Simulation summary

NbVF6 (space group I4/mmm), +4.5% biaxial strain in the (001) plane, other dimensions held by v2-sregTM => net magnetic moment μ 0.00 Bohr magnetons per atom
BaVNiP2 (space group I-4m2), -0.8% biaxial strain in the (110) plane by GGA-PBEsol => frequency of the lowest Γ-point optical mode (negative values denote imaginary frequencies) 91.81 cm-1
intermetallic NaRhGa (space group P4/nmm, #129) by GGA-PBEsol => cell volume per atom 20.3 Å³/atom
intermetallic LaScNi2Sn2 (space group P-3m1, #164), under 2 GPa by PET-OMAD-S (machine-learned potential) => cell volume per atom 19.9 Å³/atom
Rb2TlPO4 (space group Imm2, #44), constrained to the K2TlPO4 lattice by r²SCAN (remark: without LO-TO splitting) => highest Γ-point phonon frequency 1039 cm-1
lithium indium gallium selenide (Li2InGaSe4) (space group I-4, #82) by MACE-MPA-0 (machine-learned potential) => bulk modulus K 31 GPa
LuCoPO (space group P4/nmm, #129), -0.75% isotropic strain within the (001) plane by rMS-RPBEl => net magnetic moment μ 0.12 Bohr magnetons per atom
intermetallic LaHfRh2 (space group P4/mmm, #123) by SG4 (remark: without LO-TO splitting) => highest Γ-point phonon frequency 170 cm-1
Pt2Mo-type VNi2 (space group Immm, #71), under uniaxial strain of +1% in the [001] direction by r²SCAN => lattice parameter a 2.508 Å, unit-cell edge length b 3.503 Å, lattice constant c 7.612 Å, theoretical density 8.359 g/cm^3, mean nearest-neighbor separation 2.496 Å, smallest first-neighbour distance of nickel 2.492 Å [experiment: VNi2 (Immm): a = 2.559, b = 3.549, c = 7.641 Å (diffraction, on the paper's own axes)]
barium cobalt iridium arsenide (Ba2CoIr3As4) (space group C222, #21) by PET-OMat-S (machine-learned potential) => bulk modulus K 75 GPa
Al8P5Sb3 (space group Pm, #6), +1.5% isotropic strain within the (010) plane by r²SCAN => E(ε) − E(0) 5.082 meV per atom, average in-plane normal stress (+ tensile, − compressive) 2.281 GPa
hafnium gallium arsenide (HfGaAs) (space group P4/nmm, #129) by HSE12s => D(E) averaged from about 0.2 eV below to about 0.2 eV above EF 0.514 states/eV per atom
cooperite (platinum monosulfide) by GFN1-xTB (tight binding) (remark: doubtful: it relaxed to a cell whose proportions differ from the given one's by over 8%) => cell volume per atom 18.6 Å³/atom [experiment: volume = 18.36 Å³/atom (diffraction)]
SrLaAsS (space group R3m, #160) by vdW-DF-cx => cell volume per atom 28.4 Å³/atom
Sc2Se2Te (space group Immm, #71), +1.5% isotropic strain within the (100) plane by GGA-PBEsol => cell volume per atom 26.4 Å³/atom
TiSnSe4 (space group C2/m), -1.2% biaxial strain in the (100) plane by r2SCAN+D3(BJ) => frequency of the lowest Γ-point optical mode (negative values denote imaginary frequencies) -28.60 cm-1
intermetallic Ta3NbV6Al2 (space group R3m, #160) by r²SCAN => cell volume per atom 15.1 Å³/atom
In7NSb6 (space group R3m, #160) by MS-B86bl => D(E) averaged from about 0.4 eV below to about 0.4 eV above EF 0.141 states/eV per atom
antiperovskite Ni3ZnC, +1.6% isotropic strain within the (001) plane by GGA-PBEsol (remark: without LO-TO splitting) => highest Γ-point phonon frequency 686 cm-1
Ba3Lu4O9 (space group R32) by r²SCAN => mean clamped-ion dielectric constant 4.023, directionally averaged long-wavelength refractive index 2.006, optical birefringence (extraordinary minus ordinary) 0.043
NbSi4C5 (space group P3m1, #156) by PET-OMat-S (machine-learned potential) => bulk modulus K 197 GPa
V4Co4SiGe3 (space group P-43m, #215) by HSE => ΔE_mix vs. F-43m VCoGe and F-43m VCoSi 0.941 meV per atom, hole effective mass mh* harmonically averaged over directions 1.195 m_e
full-Heusler HfPd2Sn by SCAN (remark: doubtful: it includes the strain energy of another functional's geometry) => ΔHf -0.74 eV atom⁻¹
PtCoO2 (space group R-3m), +3% shear strain between [1-100] and [11-20] by HSE => calculated energy band gap 0.00 eV [experiment: unstrained PtCoO2 (delafossite 3R, R-3m): band gap = 0 eV (metallic, no gap)]